Computed values

## ordered In0.8Al0.2Sb (R3m)
PET-OMAD-S (machine-learned potential) results
lowest optical phonon at the zone centre (negative if imaginary): 26.80 cm⁻¹

## low quartz (SiO2), +1% (0001) biaxial strain
PBEsol+D3(BJ)-ATM results
volume: 13 Å³/atom
measured: unstrained SiO2 (P3221): volume 12.58 Å³/atom (298 K, diffraction)

## Se (P3121), +0.5% uniaxial strain along [0001]
MACE-MPA-0+D3(BJ) (machine-learned potential) results
remark: doubtful: it relaxed to a cell whose proportions differ from the given one's by over 8%
energy relative to the unstrained cell: 0.068 meV/atom
uniaxial stress, positive in tension: 0.149 GPa

## ordered Ga0.25Al0.75As (P-3m1), -1.2% (11-20) biaxial strain
PET-MAD-S 1.6 (machine-learned potential) results
energy relative to the unstrained cell: 2.020 meV/atom
mean in-plane stress, positive in tension: -1.574 GPa

## CoRuCu4 (P4/mmm)
SevenNet-0 (machine-learned potential) results
remark: doubtful: it relaxed to a cell whose proportions differ from the given one's by over 8%
elastic constant C11: 99.85 GPa
elastic constant C12: 179.9 GPa
elastic constant C13: 119.2 GPa
elastic constant C33: 183.6 GPa
elastic constant C44: 41.52 GPa

## face-centered cubic Pd
MACE-MPA-0 (machine-learned potential) results
bulk modulus: 141 GPa
measured: bulk modulus 189 GPa (fcc, 293 K, adiabatic)

## Li2TaNbO6 (C2)
r²SCAN results
volume: 12 Å³/atom

## ScGaAl2N4 (Pm), +4.5% (010) biaxial strain
GW (G0W0 from PBE) results
calculated band gap: 3.8 eV